Formula  Space group  System  Theory  Remark  Volume [Å³/atom]  measured
Pb<sub>3</sub>SeTe<sub>2</sub>  P-6m2  -  PBEsol  -  32  -
Al<sub>5</sub>InN<sub>5</sub>Sb  P3m1  +1% isotropic strain within the (0001) plane  PBEsol  -  14  -
W3NbS4Te4  Pm  -1.2% biaxial strain in the (010) plane  PBE+D3(BJ)  -  21  -
Mn<sub>3</sub>NiLi<sub>2</sub>O<sub>8</sub>  R-3m  +1% isotropic strain within the (0001) plane  PBE  not the ground state  10  -
Sn<sub>2</sub>NiAg<sub>5</sub>  Pmm2  -  vdW-DF  -  20  -
Ti<sub>3</sub>Hf<sub>2</sub>CN<sub>4</sub>  C2/m  +2% isotropic strain within the (100) plane  LDA  -  10  -
NiCo<sub>2</sub>Fe<sub>2</sub>  R3m  -1.5% isotropic strain within the (0001) plane  MEAM (force field)  -  11  -
NiCa<sub>2</sub>F<sub>6</sub>  Cmce  -  PBE+U  -  13  -
NbLi<sub>2</sub>AsO<sub>6</sub>  R3  -  MACE-MPA-0 (machine-learned potential)  -  11  -
Chevrel-phase SnMo<sub>6</sub>S<sub>8</sub>  -  -0.8% uniaxial strain parallel to [0001]  PET-MAD-S 1.6 (machine-learned potential)  -  19  unstrained SnMo6S8 (R-3): volume = 18.43 Å³/atom (diffraction)
silicon disulfide  P6<sub>2</sub>22  -  PBEsol  -  26  SiS2 (I-42d): volume = 21.34 Å³/atom (diffraction)
Al2PAs  P3m1  +1% biaxial strain in the (0001) plane  r2SCAN  -  22  -
Sc<sub>4</sub>YN<sub>5</sub>  I4/mmm  -  AM05  -  12  -
NaSbOSe  R3m  -  PBEsol  -  19  -
ordered NiGe<sub>0.25</sub>Si<sub>0.75</sub>  Pm  +1% uniaxial strain parallel to [010]  PW91  -  13  -
NbTaLa<sub>2</sub>N<sub>4</sub>  P-6m2  -  PBE  -  13  -